Calculated properties

Calculations on MgCdTe2 (P-4m2, no. 115) with LDA yield a volume of 32.4 Å³ per atom.
With PBEsol, we obtain for ScRuCo2C (P4/mmm, no. 123) a volume of 11.5 Å³ per atom.
With PBEsol, we obtain for TaNb2Sb3 (I4_1md, no. 109) a volume of 20.7 Å³ per atom.
With rigid-ion Morse (force field), we obtain for hexagonal delafossite ScCuO2 (-2% uniaxial strain along [1-100]) a volume of 12.6 Å³ per atom. Experiment gives unstrained ScCuO2 (P63/mmc) a volume of 12.79 Å³/atom (250 K, diffraction).
With Stillinger-Weber (force field), we obtain for CdHgZn2Se4 (P-42m, no. 111) (+1.5% shear strain between [110] and [001]) an energy relative to the unstrained structure of 0.478 meV atom⁻¹ and a shear stress σs of 0.406 GPa.
With PBEsol, we obtain for LaAgCdSb2 (P3m1, no. 156) a lowest zone-center optical phonon frequency (negative if imaginary) of 42.15 cm-1.
Calculations on Nb3Pd2 (I4/mmm, no. 139) (-3% biaxial strain in the (001) plane) with PET-OMat-S (machine-learned potential) yield a lowest zone-center optical phonon frequency (negative if imaginary) of 79.43 cm-1.
Calculations on LaCuSnS3 (P2_1/m, no. 11) (-2% biaxial strain in the (001) plane) with vdW-DF-cx yield a volume of 22.3 Å³ per atom.
With PET-OMat-S+D3(BJ) (machine-learned potential), we obtain for Cu2ZnI2Cl2 (Cmm2, no. 35) a Voigt–Reuss–Hill shear modulus of 12.52 GPa, a VRH Young's modulus of 33.31 GPa, a largest normal-mode wavenumber at the simulation cell's Brillouin-zone center of 262.5 cm-1, an enthalpy of mixing ΔH_mix from the P-42m end members Cu2ZnI4 and Cu2ZnCl4 of 11.57 meV atom⁻¹, a Voigt-Reuss-Hill Poisson ratio ν_VRH of 0.331 and a polycrystalline longitudinal elastic wave velocity vl of 3.195 km/s.
Calculations on MgHfCuZn (F-43m) with r2SCAN yield a formation energy per atom of -0.16 eV atom⁻¹.
Calculations on In3Al2N4As (R3m, no. 160) with PET-OMat-S (machine-learned potential) yield a volume of 16.1 Å³ per atom.
Calculations on In2AlP2As (Cm, no. 8) with PBEsol yield a volume of 24.4 Å³ per atom.
With MS2, we obtain for Pd2AlSn3 (Pn-3m, no. 224) (remark: doubtful: it includes the strain energy of another functional's geometry) an enthalpy of mixing ΔH_mix from the Fm-3m end members PdAl2 and PdSn2 of 19.70 meV atom⁻¹.
With r2SCAN, we obtain for Cd4HgSe2Te3 (R3m, no. 160) a calculated energy band gap of 0.34 eV.
Calculations on W2CrSi2C5 (P3m1) (on the lattice of W2HfSi2C5) with r2SCAN yield an avg. NN distance rNN of 1.987 Å and a ⟨dNN⟩ (Cr site, 4-fold coordination) of 1.996 Å.
Calculations on MgZn2S2Se (I-4m2, no. 119) with PBEsol yield a total (electronic + ionic) dielectric constant of 8.6.
With PBEsol, we obtain for GaInSSe (R3m, no. 160) a lowest zone-center optical phonon frequency (negative if imaginary) of 48.94 cm-1.
Calculations on NaCuSe (Cmcm, no. 63) with r2SCAN yield a total (electronic + ionic) dielectric constant of 10.2.
With r2SCAN+D3(BJ), we obtain for GaAl3AsP2Sb (Cm) a direction-averaged hole mass mh (harmonic mean) of 0.257 mₑ and an enthalpy of mixing ΔH_mix from the R3m end members GaAl3P3Sb and GaAl3As3Sb of 2.593 meV atom⁻¹.
Calculations on RbKO2 (C2/c, no. 15) (+0.75% uniaxial strain along [001]) with B1WC yield a calculated energy band gap of 3.62 eV.
With PBEsol, we obtain for Ga2Al3N5 (I4/mmm, no. 139) (at 4 GPa) (remark: without LO-TO splitting) a maximum zone-center phonon frequency (no LO-TO splitting) of 777 cm-1.
With LDA, we obtain for NbRh2Zn (I4/mmm, no. 139) (remark: doubtful: it includes the strain energy of another functional's geometry) a formation energy per atom of -0.53 eV atom⁻¹.
Calculations on InGa7Se6S2 (P3m1, no. 156) with PET-OMAD-S+D3(BJ) (machine-learned potential) yield a lowest zone-center optical phonon frequency (negative if imaginary) of 16.58 cm-1.
With MN12-SX, we obtain for NaTlSeTe (I2_12_12_1, no. 24) (on the lattice of NaInSeTe) a calculated energy band gap of 1.44 eV.
Calculations on A15 Ti3Pt (+4.5% shear strain between [001] and [110]) with r2SCAN (remark: without LO-TO splitting) yield a maximum zone-center phonon frequency (no LO-TO splitting) of 311 cm-1.
Calculations on Cs3NbO2S2 (Imm2, no. 44) with r2SCAN yield a volume of 35.5 Å³ per atom.
With PBEsol, we obtain for Hg2GeSiSb4 (I-4) a C44 of 28.92 GPa, a Voigt-Reuss-Hill Poisson ratio ν_VRH of 0.307, a polycrystalline longitudinal elastic wave velocity vl of 3.423 km/s, an aggregate shear-wave velocity VS of 1.805 km/s and a ΘD (elastic) of 192.5 K.
With HSE06, we obtain for Sc2SbSe (P4/mmm, no. 123) a formation energy per atom of -1.42 eV atom⁻¹.
Calculations on ZrBiSe (Immm, no. 71) (on the lattice of ZrSbSe) with HSE06 yield a D(E) averaged from about 0.2 eV below to about 0.2 eV above EF of 0.140 states/eV per atom.
Calculations on Ca4Pd4ZnHg (C2/m, no. 12) with r2SCAN yield a ρ_calc of 6.469 g/cm^3, an avg. NN distance rNN of 2.758 Å, a length of lattice vector a of 7.247 Å, a lattice parameter b of 8.627 Å, a lattice parameter c of 7.246 Å and a lattice angle β of the conventional cell of 105.1 deg.
With HSE12, we obtain for MgCd3O4 (P-43m) (+1.5% uniaxial strain along [110], other dimensions held) a calculated energy band gap of 2.23 eV.
Calculations on LuAuO2 (P63/mmc) with N12 yield a C13 of 101.6 GPa, a C33 of 311.7 GPa, a C44 of 12.21 GPa and a Voigt-Reuss-Hill Poisson ratio ν_VRH of 0.379.